Calculated properties

PBEsol gives a 2D sheet of BrGeI (+0.5% biaxial strain in its plane) (remark: doubtful) a valence band maximum below the vacuum level of 6.33 eV.

r2SCAN+rVV10 gives hexagonal boron phosphide (#194) a VRH shear modulus G of 48.92 GPa, a modulus of elasticity (Hill average) of 119.8 GPa, a stiffness matrix element C11 of 417.0 GPa, a stiffness matrix element C12 of 112.1 GPa, a stiffness matrix element C13 of -0.86 GPa and a stiffness matrix element C33 of 27.07 GPa. As measured, BP (F-43m) has a shear modulus of 136 GPa and a Young's modulus of 324 GPa.

r²SCAN gives orthorhombic TaTi$_3$W$_4$ (#65) a density of states N(E) averaged over approximately E$_F$ ± 0.2 eV of 1.078 states/eV per atom.

PET-OMat-S (machine-learned potential) predicts that wurtzite indium antimonide (#186) has a volume of 36.5 Å3/atom. Experimentally, InSb (F-43m) has a volume of 33.98 Å³/atom (diffraction).

PBEsol predicts that cubic PtSiV (#216) has a bulk elastic modulus of 188 GPa.

MACE-MPA-0 (machine-learned potential) gives monoclinic Al$_3$Ga$_2$N$_6$Sb (#8) (remark: doubtful: the cells may differ in a second way, such as a distortion that only some of them made, so their differences needn't come from the stated change) a volume of 12.3 Å3/atom.

WC gives InGaBi2 (P4/mmm) (+4.5% biaxial strain in the (001) plane, other dimensions held) a density of states N(E) averaged over approximately E$_F$ ± 0.2 eV of 0.599 states/eV per atom and an avg. Fermi velocity v$_F$ of 8.402 10⁵ m/s.

SCAN predicts that cubic perovskite PZO has a calculated bandgap energy of 2.67 eV.

PBE predicts that fluorite-type cobalt disilicide (#225) has a bulk elastic modulus of 178 GPa. In experiments on CoSi2 (Fm-3m), the bulk modulus is 158 GPa (298 K, 660 A film on Si(100), from fitted C11 and C12, Brillouin scattering).

WC predicts that a 2D sheet of gold(I) chloride (+0.5% biaxial strain in its plane) has an average electron effective mass of 3.02 m0.

PBE gives BiScO3 (R3c) (-1% biaxial strain in the (0001) plane) (remark: doubtful) a m$_h$* (harmonic average over directions) of 2.241 m0.

HSE06@PBE gives trigonal ordered Mg$_{0.5}$Zn$_{0.5}$Se (#156) (+2.25% uniaxial strain along [0001], other dimensions held) a calculated bandgap energy of 2.54 eV.

PBE gives LaNbO4 (P-4m2) a density of 6.378 g/cm³, a mean NN distance of 2.159 Å, a length of lattice vector a of 3.644 Å, a c lattice constant of 5.801 Å and an average of the 4 shortest interatomic distances from the La site of 2.288 Å. In experiments on LaNbO4 (monoclinic, C2/c), the density is 5.906 g/cm³ (powder, X-ray density, XRD unit cell).

PBE+D3(BJ) gives CuIn (P4/mmm) (started as P4/mmm) (remark: doubtful: it includes the strain energy of another functional's geometry) an E$_{form}$ of 0.17 eV per atom.

PBEsol gives monoclinic Ba$_2$F$_6$OTi (#9) (+3% uniaxial strain along [010], other dimensions held) a calculated bandgap energy of 3.94 eV.

PBE predicts that monoclinic AlCuO$_8$W$_2$ (#3) has a calculated direct gap E$_g$,dir of 0.748 eV.

PET-OMAD-S (machine-learned potential) predicts that hexagonal ordered Nb$_{0.5}$Ta$_{0.5}$N (#187) has a volume of 10.4 Å3/atom.

r²SCAN gives Fe6PdNi (P4/mmm) a net magnetization of 2.31 Bohr magnetons per atom.

r²SCAN predicts that tetragonal NiRu (#123) (+3% shear strain between [001] and [100]) has a lowest zone-center optical phonon frequency (negative if imaginary) of 175.0 1/cm.

GFN1-xTB (tight binding) gives cubic ScSi$_4$Sn$_3$ (#221) (+0.75% biaxial strain in the (001) plane) a volume of 18.2 Å3/atom.

PBE0@PBE predicts that rhombohedral Ag$_2$Li$_7$N$_3$ (#166) (+1.8% shear strain between [1-100] and [0001]) has a calculated bandgap energy of 2.20 eV.

PBE predicts that a 2D sheet of germanium telluride has a calculated direct gap E$_g$,dir of 0.915 eV.

SevenNet-l3i5 (machine-learned potential) predicts that ZrTiSi2 (Pmc21) (-1.2% biaxial strain in the (001) plane) has a ΔE vs. the undeformed cell of 3.411 meV per atom and a half-trace of the in-plane stress tensor (compression negative) of -2.794 GPa.

PBEsol predicts that orthorhombic ordered NiGe$_{0.5}$Si$_{0.5}$ (#26) (-1.5% biaxial strain in the (001) plane) has a density of states at the Fermi level of 0.278 states/eV per atom, a ΔE vs. the undeformed cell of 3.571 meV per atom and a half-trace of the in-plane stress tensor (compression negative) of -2.865 GPa.